Compound & Space group & Case & Functional & Remark & Result & measured \\
\hline
MgPbSnTe$_3$ & P3m1 & - & DFT-r2SCAN & - & hole eff. mass (directional harmonic avg.) 0.166 mₑ; Hill-averaged shear modulus G$_H$ 24.21 GPa; Hill-averaged Young's modulus 61.63 GPa; elastic stiffness c11 74.45 GPa; elastic stiffness c12 28.05 GPa & - \\
Gd$_3$Co$_2$Zn & P4/mmm & fixed Lu$_3$Co$_2$Zn cell & HISS & - & total magnetic moment per atom 3.90 μ_B/atom & - \\
Pt3PdS8 & R-3m & - & r2SCAN+D3(BJ) & - & V/N 19.6 Å3/atom & - \\
Mn4PdPt & Amm2 & on the lattice of Mn4PdNi & DFT-PBEsol & - & total magnetic moment per atom 0.00 μ_B/atom & - \\
Hf$_4$Se$_7$Te & P3m1 & ε$_{biax}$ = -1.5% in the (0001) plane & DFT (LDA) & - & near-Fermi-level density of states (DOS, window half-width ≈ 0.4 eV) 0.176 states/eV per atom & - \\
Fe2Co2Ni5 & C2/m & - & MEAM (force field) & without LO-TO splitting & maximum zone-center phonon frequency (no LO-TO splitting) 302 cm-1 & - \\
ZnBe2S3 & Cc & - & SCAN & - & hole eff. mass (directional harmonic avg.) 0.483 mₑ; median energy of optical transitions 7.531 eV & - \\
LaAuSbBi & Pmm2 & ε_[001] = -1%, uniaxial & DFT-r2SCAN & - & V/N 27.3 Å3/atom & - \\
Y$_2$PdMn$_3$In$_4$ & P$\bar{4}$m2 & - & HSE12 & - & total magnetic moment per atom 1.29 μ_B/atom & - \\
tetragonal rutile SnO$_2$ & - & ε$_{biax}$ = -1.5% in the (100) plane & B3LYP & - & calculated min. direct gap 3.380 eV & SnO2 (P42/mnm): band gap = 3.5 eV (n-type electrode) \\
LuLiO$_2$ & P6$_3$/mmc & - & WC & - & formation enthalpy -2.84 eV/atom & - \\
SrB$_2$O$_4$ & Cccm & - & DFT-HSE06 & - & strong-absorption onset (α = 10 μm⁻¹) 9.889 eV; 589 nm reflectivity 5.747 %; refractive index at 589 nm 1.631; k at 589 nm 0.000; refractive index at 193 nm 1.755; k at 193 nm 0.000 & SrB2O4 (Pbcn): refractive index = 1.65 (powder, at 589 nm, middle principal value, grain immersion) \\